hexagonal lanthana, -1.6% biaxial strain in the (0001) plane by GW (G0W0@PBE) → computed smallest direct gap 5.839 eV; vs expt.: La2O3 (C-form, Ia-3): optical gap 5.6 eV (film, onset of strong absorption, UV absorption edge)
GeBi2Sb2Te7 in P-3m1, no. 164, +3% uniaxial strain along [11-20] by HSE06@PBE (remark: doubtful: the step to a band edge, which was taken from another method's bands, may not hold here) → computed smallest direct gap 0.277 eV
lead selenide (PbSe), 2D sheet, -1% biaxial strain in its plane by LAK → computed smallest direct gap 1.799 eV
W2S3Se in Cm, -1% uniaxial strain along [010] by PBE → computed smallest direct gap 1.471 eV
MgSn5O6 in P4mm, no. 99, +1.6% biaxial strain in the (001) plane by HSE06@PBE → computed smallest direct gap 2.079 eV
Ba2SnTiO6 in P4/mmm, at 3 GPa by PBE+U → computed smallest direct gap 3.201 eV
Na5LiF6 in C2/m, -1.5% uniaxial strain along [100], other dimensions held by PBEsol → computed smallest direct gap 6.415 eV
HfSn3S8 in R-3m by PW91 → computed smallest direct gap 0.629 eV
Mg7PbSe6Te2 in Amm2, no. 38, +2.4% uniaxial strain along [001] by PBEsol → computed smallest direct gap 1.966 eV
AlGa2PAs2 in Imm2, no. 44 by PBE → computed smallest direct gap 1.074 eV
ordered Si0.5Ge0.5 in P3m1, no. 156 by HSE06@PBE → computed smallest direct gap 1.172 eV
ordered Hf0.25Ti0.75O2 in C2/m, no. 12, +1.6% uniaxial strain along [001] by HSE06+D3(BJ)-ATM → computed smallest direct gap 3.478 eV
TaVO5 in Pm, no. 6, at 12 GPa by GW (G0W0@PBEsol) → computed smallest direct gap 2.953 eV
Tl2NCl in Pmn21, no. 31 by HSE06@PBE → computed smallest direct gap 1.440 eV
NaAgLu2O4 in I-4m2, no. 119 by HSE06@PBE → computed smallest direct gap 4.380 eV
BaSrTi2O6 in P4/mmm, -0.5% biaxial strain in the (110) plane by PBEsol → computed smallest direct gap 2.017 eV; vs expt.: BaSrTi2O6 (alloy, Pm-3m): smallest direct gap 3.96 eV (film, optical transmittance)
aluminum telluride (Al2Te3) in R-3c, no. 167 by HSE06@PBE (remark: doubtful: the step to a band edge, which was taken from another method's bands, may not hold here) → computed smallest direct gap 0.936 eV; vs expt.: Al2Te3 (hexagonal, P63mc): band gap 2.3 eV
6H-zinc sulphide by rVV10 → computed smallest direct gap 1.824 eV; vs expt.: band gap 3.84 eV (6H)
YSc2InN4 in P4/mmm, no. 123 by PBE (remark: doubtful: the gap is so narrow that the bands may be crossed or inverted) → computed smallest direct gap 0.198 eV
CaHBO3 in P21/c, no. 14, +1% biaxial strain in the (001) plane by HSE06@PBE → computed smallest direct gap 6.630 eV
Zn3CdF8 in Pm-3m by HSE06@PBE → computed smallest direct gap 5.223 eV
CdInAlO4 in R3m, no. 160, +2.25% shear strain between [11-20] and [0001] by mBJ → computed smallest direct gap 2.615 eV
InGaAlN3 in Cmc21, no. 36, at 5 GPa by HSE06@PBE → computed smallest direct gap 2.740 eV
ordered Ge0.5Si2.5N4 in Pm, no. 6 by r2SCAN → computed smallest direct gap 4.595 eV
NaCl-type strontium selenide by GW (G0W0@PBE) → computed smallest direct gap 4.168 eV; vs expt.: smallest direct gap 4.47 eV (single crystal, optical spectra)
ordered W0.5Mo0.5S1.75Se0.25 in Pm, no. 6 by r2SCAN0 → computed smallest direct gap 2.768 eV
magnesium metagermanate (MgGeO3) in C2/m, no. 12, +2% biaxial strain in the (001) plane by PBE0@PBE → computed smallest direct gap 5.244 eV; vs expt.: unstrained MgGeO3 (Pbca): optical gap 5.68 eV (polycrystal, 295 K, diffuse reflectance)
CsTlAs2F12 in P-1, no. 2, -3.6% biaxial strain in the (001) plane, other dimensions held by PBE → computed smallest direct gap 4.761 eV
ordered W0.5Mo0.5Se1.75Te0.25 in Pm, no. 6, +0.75% biaxial strain in the (100) plane by rev-vdW-DF2 → computed smallest direct gap 1.229 eV
titanium nitride fluoride (TiNF) in F-43m, no. 216, on the lattice of HfNF by HSE06 → computed smallest direct gap 3.327 eV
Rb2PtC2 in P-3m1, no. 164, on the lattice of K2PtC2 by PBEsol → computed smallest direct gap 1.173 eV
ordered Cd0.25Zn0.75S in P3m1, no. 156, +2.4% uniaxial strain along [0001] by PBEsol0 → computed smallest direct gap 3.019 eV; vs expt.: Cd0.25Zn0.75S (alloy, P63mc): band gap 3.2 eV (film, optical absorption)